Simulation summary

When tetragonal ordered In<sub>0.5</sub>Ga<sub>0.5</sub>S (I4/mcm, #140) is calculated with sX-LDA, the density of states within about 0.2 eV of the Fermi energy is 0.054 states/eV per atom.

We ran DFT (PBEsol) on monoclinic GaAlSSe<sub>2</sub> (Cc, #9) (under biaxial strain of -4.5% in the (001) plane) and found that its strain-induced change in total energy is 29.51 meV atom⁻¹ and its average in-plane stress (tensile positive) is -5.130 GPa.

When In2SbAs (P4/mmm) is calculated with RPA@r²SCAN (remark: doubtful: it includes the strain energy of another functional's geometry), the InAs–InSb mixing energy (Fm-3m endmembers as reference) is 41.26 meV atom⁻¹.

We ran DFT (PBEsol) on monoclinic ordered Hf<sub>0.5</sub>Zr<sub>0.5</sub>V<sub>5</sub> (C2/m, #12) (under biaxial strain of -0.8% in the (001) plane) and found that its volume per atom is 14.3 Å³/atom.

We ran r2SCAN meta-GGA on orthorhombic Sc<sub>2</sub>IrAg (Immm, #71) and found that its unit-cell edge length a is 4.669 Å, its b is 4.673 Å, its unit cell dimension c is 6.584 Å, its calculated density is 9.015 g/cm3, its nearest-neighbor distance averaged over all atoms is 2.857 Å and its mean separation ⟨d⟩ between silver and its 8 closest neighbors is 2.857 Å.

When LaYRhCu (Amm2) is calculated with PET-OMat-S (machine-learned potential) (remark: without LO-TO splitting), the maximum zone-center phonon frequency (no LO-TO splitting) is 168 cm^-1.

We ran r2SCAN meta-GGA on tetragonal Pb<sub>2</sub>Ag<sub>2</sub>SeTeF<sub>2</sub> (P4mm, #99) and found that its formation enthalpy is -1.14 eV per atom.

We ran r2SCAN meta-GGA on monoclinic Na<sub>2</sub>HgSiS<sub>2</sub>Se<sub>2</sub> (C2, #5) and found that its m<sub>e</sub>* is 0.22 m₀.

We ran EV93 on Ga2Se2Te (I41md) (-4.5% biaxial strain in the (110) plane, other dimensions held) and found that its calculated VBM–CBM gap is 1.91 eV.

When cubic MgZnIn (F-43m, #216) (at the lattice parameters of MgAuIn) is calculated with DFT (PBEsol), the density of states within about 0.2 eV of the Fermi energy is 0.343 states/eV per atom, the mean carrier speed at the Fermi energy is 10.52 10⁵ m/s, the intraband plasma frequency ω<sub>p</sub> (isotropic average) is 6.966 eV and the orientationally averaged ρλ figure of merit is 11.63 10⁻¹⁶ Ω m².

We ran MS-PBEl on tetragonal BaZnAl<sub>3</sub> (I4mm, #107) and found that its formation enthalpy is -0.26 eV per atom.

When MoPt3 (Pmmn) is calculated with DFT-LDA, the density of states within about 0.2 eV of the Fermi energy is 0.707 states/eV per atom.

When rhombohedral LaScO<sub>3</sub> (R-3, #148) is calculated with HISS, the volume per atom is 14.3 Å³/atom. Experiment gives LaScO3 (Pnma) a volume of 13.31 Å³/atom (diffraction).

When tetragonal Ru<sub>2</sub>Ga<sub>3</sub> (I4/mmm, #139) (ε_[100] = +1.5%, uniaxial) is calculated with MACE-MPA-0 (machine-learned potential), the volume per atom is 14.3 Å³/atom.

When hexagonal SrCaOTe (P6<sub>3</sub>mc, #186) is calculated with r2SCAN meta-GGA, the formation enthalpy is -2.25 eV per atom.

We ran DFT (PBEsol) on Ga2CO (R-3m) and found that its G<sub>VRH</sub> is 69.20 GPa, its Young's modulus (Voigt–Reuss–Hill average) is 183.1 GPa, its elastic constant C<sub>11</sub> is 287.3 GPa, its elastic constant C<sub>12</sub> is 154.7 GPa, its elastic constant C<sub>13</sub> is 79.55 GPa and its elastic constant C<sub>33</sub> is 348.5 GPa.